Benchmark for NaInP2O7 (P21/c)

Volume
- measured: 12.70 Å³/atom (293 K, diffraction)
- calculated, DFT-r2SCAN: 12.72 Å³/atom